Simulation summary

Compound  Symmetry  Case  Method  Remark  Result  observed
PtBe2  Cmcm  -  r2SCAN meta-GGA  -  density 11.17 g/cm³; energy above competing phases 70 meV/atom; cohesive energy 5.01 eV/atom; states at Fermi level 0.24 per eV per atom  -
RbTlSe  F-43m  -  r²SCAN+rVV10  -  calculated least direct gap 1.66 eV  -
K2PtAs2Se6  P-3  -  HSE06 hybrid DFT  -  calculated least direct gap 1.72 eV  -
LaCuBi2  P4/nmm  compare: mixture  DFT (PBEsol)  -  volume in PBEsol 25.68 Å³ per atom; formation energy in PBEsol -0.581 eV per atom  -
Sr3Au8Sn3  C2/m  -  r2SCAN meta-GGA  -  calculated band gap 0.00 eV  -
Dy2CoTcO6  P21/c  -  HSE06 hybrid DFT  -  density 8.27 g/cm³  -
KAu  R-3m  -  rev-vdW-DF2  -  density 6.84 g/cm³; states at Fermi level 0.255 per eV per atom  -
Ca4Mg4Co3H19  R3  -  r2SCAN meta-GGA  -  calculated least direct gap 0.62 eV  -
MnSbS2Br  C2/m  -  r²SCAN+rVV10  -  net moment 0.00 μB/atom  -
VRu2Si2  C2/m  -  DFT (PBE)  -  density 7.56 g/cm³; energy above competing phases 253 meV/atom; cohesive energy 5.96 eV/atom; states at Fermi level 1.01 per eV per atom  -
Hf3As2Te2  R-3m  -  r²SCAN+rVV10  -  density 9.29 g/cm³; energy above competing phases 23 meV/atom; cohesive energy 5.52 eV/atom; states at Fermi level 0.35 per eV per atom  -
Mn3PdRh2Te3  Imm2  -  r2SCAN meta-GGA  -  volume 19.8 Å³/atom  -
Tl2AgBSe4  P-1  -  DFT (PBEsol)  -  volume 24.8 Å³/atom  -
RbAu4  Cmcm  -  r2SCAN meta-GGA  -  net moment 0.00 μB/atom  -
MgVSiO4  Imma  -  r2SCAN meta-GGA  -  density 4.11 g/cm³; energy above competing phases 30 meV/atom; cohesive energy 6.02 eV/atom  -
RbK2FeO4  Fmm2  -  r2SCAN meta-GGA  -  density 3.28 g/cm³; energy above competing phases 18 meV/atom; cohesive energy 3.89 eV/atom  -
BaTiO3  R-3m  -  r2SCAN meta-GGA  -  volume 13.5 Å³/atom  BaTiO3 (R3m): volume = 12.83 Å³/atom (diffraction)
CaBi2Te4  R-3m  -  HSE06 with spin-orbit coupling  -  excess of the least direct gap over the band gap by HSE06 with spin-orbit coupling 0.00 eV; narrowing of HSE06's band gap by spin-orbit coupling 1.11 eV  -
LuAuAl  P-62m  -  DFT (PBEsol)  -  energy of formation -0.81 eV/atom  -
CeHg2  P6/mmm  -  r2SCAN meta-GGA  -  density 11.98 g/cm³; cohesive energy 2.14 eV/atom  -
NiRe2O6  P21/c  -  r2SCAN meta-GGA  -  volume 10.6 Å³/atom  -
Ta5WC4  P63/mmc  -  r2SCAN meta-GGA  -  shear modulus 155 GPa; Young's modulus 396 GPa  -
Sr2BiH  P4/mmm  -  HSE06 hybrid DFT  -  calculated least direct gap 0.82 eV  -
Al(OH)F2  I4122  -  DFT (PBE)  -  net moment 0.00 μB/atom  -
RbWTe3  P63/mmc  -  r2SCAN meta-GGA  -  net moment 0.17 μB/atom  -
BaMnCuP2  P42/mmc  -  r2SCAN meta-GGA  -  energy of formation -0.85 eV/atom  -
CuFe2O6  P312  -  r2SCAN meta-GGA  -  energy of formation -0.97 eV/atom  -
MnZrV2O8  I-4  -  r²SCAN+U  the magnetic order is undecided  net moment 0.00 μB/atom  -
Sr2MnO2Cl2  I4/mmm  -  r²SCAN+U  -  volume 18.7 Å³/atom  -
AgCSO3F3  R3  -  HSE06 hybrid DFT  -  calculated band gap 5.45 eV  -
Hg3MnSe4  Pmn21  -  r2SCAN meta-GGA  -  volume 28.4 Å³/atom  -
CsClO3  R3m  -  HSE06 hybrid DFT  -  calculated least direct gap 7.20 eV; density 3.43 g/cm³; energy above competing phases 144 meV/atom  density = 3.57 g/cm³